DFT results

At the PET-OMAD-S (machine-learned potential) level, Nb5V2C3N4 (Imm2) (remark: without LO-TO splitting) shows a highest zone-center phonon of 697 cm-1.

At the PET-OMat-S (machine-learned potential) level, a sheet of HfTaSe4 (+1.5% biaxial strain in its plane) (remark: without LO-TO splitting) shows a highest zone-center phonon of 231 cm-1.

At the PET-OMat-S (machine-learned potential) level, Hf2Ge2PI (P4mm) (remark: without LO-TO splitting) shows a highest zone-center phonon of 221 cm-1.

According to DFT (PBEsol), ordered Cd0.75Zn0.25Se0.75Te0.25 (P3m1) (remark: without LO-TO splitting) has a highest zone-center phonon of 218 cm-1.

At the DFT-LDA level, 3R-MoS2 (remark: without LO-TO splitting) shows a highest zone-center phonon of 470 cm-1. In experiments on MoS2 (P63/mmc), the highest zone-centre phonon is 470 cm⁻¹ (300 K, infrared reflectivity).

According to PET-OMat-S (machine-learned potential), ordered Sn0.125Si0.375Ge0.5 (Pmm2) ((001) in-plane biaxial strain of -1%) (remark: without LO-TO splitting) has a highest zone-center phonon of 396 cm-1.

According to DFT (PBE), a sheet of PtSe2 (remark: without LO-TO splitting) has a highest zone-center phonon of 223 cm-1.

According to MACE-MPA-0+D3(BJ) (machine-learned potential), ordered Hf0.5Zr0.5O2 (P-4m2) ([001], [110] shear strain component = +3%) (remark: without LO-TO splitting) has a highest zone-center phonon of 643 cm-1.

At the MACE-MPA-0 (machine-learned potential) level, Y5Al3O12 (P-1) (remark: without LO-TO splitting) shows a highest zone-center phonon of 692 cm-1.

At the PBE+D3 level, cuprite Cu2O (remark: without LO-TO splitting) shows a highest zone-center phonon of 630 cm-1. Experimentally, Cu2O (Pn-3m) has a highest zone-centre phonon of 79 meV (Γ4- (Γ15-) mode).

At the DFT (PBE) level, L12 PtNi3 (Pm-3m) (remark: without LO-TO splitting) shows a highest zone-center phonon of 247 cm-1.

At the DFT (PBEsol) level, TlSnF3 (Pm-3m) (remark: doubtful; without LO-TO splitting) shows a highest zone-center phonon of 116 cm-1.

According to PET-OMAD-S (machine-learned potential), W3ZrGeSi7 (I4mm) (remark: without LO-TO splitting) has a highest zone-center phonon of 387 cm-1.

At the DFT (PBE) level, quaternary Heusler VMnCoAl (F-43m) (remark: without LO-TO splitting) shows a highest zone-center phonon of 367 cm-1.

According to DFT (PBEsol), wurtzite InSb (remark: without LO-TO splitting) has a highest zone-center phonon of 177 cm-1. In the lab, InSb (F-43m) shows a highest zone-centre phonon of 179.5 cm⁻¹ (300 K, THz-TDS and far-FTIR reflectivity).

At the PET-OMAD-S (machine-learned potential) level, CsRbZrBr3I3 (C2) (remark: without LO-TO splitting) shows a highest zone-center phonon of 228 cm-1.